First-principles data

compound	symmetry	case	observed	theory	atomic volume [Å^3/atom]
MgAgGaSe₂S	P1, #1	-	-	optPBE-vdW	25.2
Hg₄SSeTe₂	P3m1, #156	-	-	r2SCAN	31.6
MgGeAs2	I-42d	-	-	optB86b-vdW	25.3
Rb₂LiAlF₆	Fm3̄m, #225	-	-	PBEsol	13.1
Zr₂Ag	Immm, #71	-	Zr2Ag (I4/mmm): volume 21.08 Å³/atom (diffraction)	PBEsol	20.6
Cd5S3Te2	Imm2	-	-	BEEF-vdW	30.5
Ca₃InN	Pm3̄m, #221	-	-	r2SCAN	23.9
CsZnAlF₆	P312, #149	-	-	AM05	17.2
MgPt₆Al	P4/mmm, #123	-	-	r2SCAN	14.9
Hf₄Al₃	P6/mmm, #191	-	-	r2SCAN	19.0
SrAg₂Ga	R3̄m, #166	+1.6% uniaxial strain along [1-100]	-	r2SCAN+D3(BJ)-ATM	24.1
InTaO₄	I4₁md, #109	-	InTaO4 (P2/c): volume 11.98 Å³/atom (diffraction)	PET-OMAD-S (machine-learned potential)	12.3
BaVN3	Cmcm	at 8 GPa	-	PBEsol	14.1
Zr₃TiSi₄	Cm, #8	-	-	PET-MAD-S 1.6 (machine-learned potential)	17.0
Cu3PS4	P-43m	-	Cu3PS4 (Pmn21): volume 17.52 Å³/atom (diffraction)	rSCAN	17.2
LaScO₂	R3̄m, #166	-	-	HSE06	19.4
HfNi2Si2	I4/mmm	at 10 GPa	-	PET-MAD-S 1.6 (machine-learned potential)	12.6
BaSr₂O₃	Immm, #71	-	-	r2SCAN+rVV10	18.3
L12 PtPd₃	-	-	-	LDA	14.3
Ti	P6/mmm, #191	+2.4% uniaxial strain along [1-100]	unstrained Ti (P63/mmc): volume 17.66 Å³/atom (diffraction)	PET-MAD-S 1.6 (machine-learned potential)	17.3
ZrGa₂Al	P4/mmm, #123	-	-	HSE06	17.1
CSi₂	C2/m, #12	-	-	r2SCAN	13.3
In₂SnF₄	I4/mmm, #139	-	-	rVV10	19.2
Na₂MgGeTe₄	I4̄2m, #121	-	-	PET-OMAD-S (machine-learned potential)	28.5